Q: What does hybrid DFT (HSE06) give for the point defect Al_{Fe} in ScMnFe4 (space group No. 216) (sublattice concentration 1/16)?
A: The mean density of states in a window of roughly ±0.4 eV centred on E_F is 0.577 states/eV per atom, the electron spin polarization in an energy window around E_F is -42.23 %, the net spin magnetic moment per cell is 54.98 μB and the largest local spin magnetic moment μ_spin is 4.245 μB.

Task: estimate the DFT (r2SCAN) result for NiZnAl4 (space group Fddd).
Answer: mean density of states in a window of roughly ±0.4 eV centred on E_F 0.288 states/eV per atom

Task: estimate the HISS result for the neutral point defect v_{N} in a sheet of PdN2O6 (calculated in a cell of 36 atoms).
Answer: calculated maximum gap around the Fermi energy 3.998 eV, calculated E_LUMO − E_HOMO 3.998 eV, net spin magnetic moment per cell 1 μB and largest local spin magnetic moment μ_spin 0.353 μB

Task: estimate the rVV10 result for Sn2Sb2Se5 (space group No. 164).
Answer: shear modulus (VRH average) 24.51 GPa, Young's modulus (Voigt–Reuss–Hill average) 61.61 GPa, second-order elastic constant C11 83.06 GPa, second-order elastic constant C12 25.26 GPa and second-order elastic constant C13 28.84 GPa

Task: estimate the PET-OMat-S (machine-learned potential) result for CaCuO2 (space group No. 65).
Answer: cell volume per atom 12.4 Å³/atom

Q: What does DFT (PBEsol) give for the point defect N_{O} in BaSrHfNbO6 (space group No. 216) (sublattice concentration 1/24)?
A: The mean density of states in a window of roughly ±0.4 eV centred on E_F is 0.189 states/eV per atom.

Task: estimate the rev-vdW-DF2 result for RuPdGeSi (space group No. 31).
Answer: calculated E_g 0.00 eV

Q: What does sX-LDA give for the neutral point defect v_{Li} (12-fold site) in Li10N3Br (space group No. 187) (calculated in a cell of 28 atoms)?
A: The calculated E_LUMO − E_HOMO is 0.239 eV, the net spin magnetic moment per cell is 1 μB and the largest local spin magnetic moment μ_spin is 0.508 μB.

Task: estimate the hybrid DFT (HSE06) result for a neutral Ag interstitial in Ag4Zn2Al (space group Cmmm) (28-atom cell) (remark: doubtful: the cells may differ in a second way, such as a distortion that only some of them made, so their differences needn't come from the stated change).
Answer: mean density of states in a window of roughly ±0.4 eV centred on E_F 0.221 states/eV per atom

Q: What does DFT (r2SCAN) give for a (001)-oriented BaCaPb surface (space group No. 62) (9.6 Å thin film)?
A: The IP is 2.37 eV.

Q: What does DFT (LDA) give for the point defect P_{Se} (site 7 of 8) in HfZr2TiSe8 (space group No. 156) (sublattice concentration 1/32) (remark: doubtful: it includes the strain energy of another functional's geometry)?
A: The substitutional energy is 1.61 eV.

Task: estimate the GFN1-xTB (tight binding) result for SiN2 (space group Pa-3).
Answer: calculated maximum gap around the Fermi energy 6.987 eV and calculated E_LUMO − E_HOMO 6.987 eV

Task: estimate the hybrid DFT (HSE06) result for the point defect Nb_{U} in UO3 (uranyl oxide) (space group No. 19) (sublattice concentration 1/8).
Answer: calculated E_LUMO − E_HOMO 2.231 eV, net spin magnetic moment per cell 1 μB and largest local spin magnetic moment μ_spin 0.691 μB

Q: What does PET-MAD-S 1.6+D3(BJ) (machine-learned potential) give for a two-dimensional crystal of HgPF6Br (space group No. 1) (layer count 1)?
A: The enthalpy of formation is -2.23 eV/atom.

Task: estimate the hybrid DFT (HSE06) result for the point defect Si_{Ge} in Y2GeMoO8 (space group No. 82) (sublattice concentration 1/4) (remark: doubtful: it includes the strain energy of another functional's geometry).
Answer: substitutional energy -3.11 eV

Q: What does DFT (r2SCAN) give for a (11-20)-oriented NiAs-type titanium monoselenide surface (space group No. 194) (5.0 Å thin film)?
A: The mean density of states in a window of roughly ±0.2 eV centred on E_F is 0.937 states/eV per atom.

Q: What does BLYP give for a (100)-oriented PdAg3 surface (space group No. 59) (7.0 Å thin film)?
A: The γ_surf is 0.64 J/m^2.

Task: estimate the DFT (r2SCAN) result for Sn2Si6C2Ge5P (space group No. 8) (middle dopant pair).
Answer: mean density of states in a window of roughly ±0.4 eV centred on E_F 0.144 states/eV per atom and defect–defect interaction energy (negative if attractive) 0.050 eV

Q: What does DFT (r2SCAN) give for a (100)-oriented Ba2SrAg surface (space group No. 62) (8.5 Å thin film)?
A: The γ_surf is 0.43 J/m^2.

Task: estimate the DFT (PBEsol) result for the point defect Zn_{As} in Ni5As (space group No. 12) (sublattice concentration 1/6).
Answer: substitutional energy 0.57 eV

Task: estimate the DFT (LDA) result for LuScNb2O8 (space group No. 3).
Answer: calculated E_g 3.52 eV

Task: estimate the DFT (PBEsol) result for a (11-20)-oriented V4AuAlC2 surface (space group No. 187) (4.3 Å thin film).
Answer: mean density of states in a window of roughly ±0.2 eV centred on E_F 0.633 states/eV per atom

Q: What does DFT (PBEsol) give for V2Cr3MoMn6 (space group No. 107)?
A: The enthalpy of formation is -0.06 eV/atom.

Q: What does DFT (r2SCAN) give for Hg2SiGeO6 (space group No. 148)?
A: The conduction-band effective mass is 0.18 m0.

Task: estimate the hybrid DFT (HSE06) result for a (100)-oriented CaAu2In2 surface (space group No. 139) (8.6 Å thin film).
Answer: vacuum work function 3.87 eV

Q: What does PET-OMAD-S (machine-learned potential) give for the point defect B_{C} in LaCo3CuC (space group No. 191) (sublattice concentration 1/6)?
A: The substitutional energy is -0.24 eV.

Task: estimate the SOGGA result for the point defect Cl_{Se} (site 1 of 2) in Li2BaSiSSe3 (space group No. 8) (sublattice concentration 1/12).
Answer: substitutional energy 0.58 eV

Q: What does DFT (PBEsol) give for the neutral point defect v_{Ru} (site 2 of 3) in Ru7IrSi8 (space group No. 69) (calculated in a cell of 32 atoms) (remark: doubtful)?
A: The mean density of states in a window of roughly ±0.4 eV centred on E_F is 0.196 states/eV per atom.

Q: What does r²SCAN+D3(BJ) give for Mg substituting for Ti in Ruddlesden–Popper Sr3Ti2O7 (space group I4/mmm) (1 in 8)?
A: The calculated maximum gap around the Fermi energy is 2.012 eV and the calculated E_LUMO − E_HOMO is 0.149 eV.
Experiment gives undoped Sr3Ti2O7 (I4/mmm) a band gap of 3.14 eV (powder, UV-visible diffuse reflectance).

Task: estimate the DFT (r2SCAN) result for a (110)-oriented TaRhCuGa surface (space group No. 216) (4.3 Å thin film).
Answer: average distance from each atom to its closest neighbor 2.568 Å, height difference between the highest and lowest nuclei in the film 2.966 Å and minimum interatomic distance 2.494 Å

Q: What does DFT (r2SCAN) give for Na9Ag3Sb4O16 (space group P2)?
A: The harmonic mean of the directional hole effective masses is 2.270 m0.

Task: estimate the PET-OMat-S (machine-learned potential) result for V8Ni7Rh (space group Imm2).
Answer: enthalpy of formation -0.16 eV/atom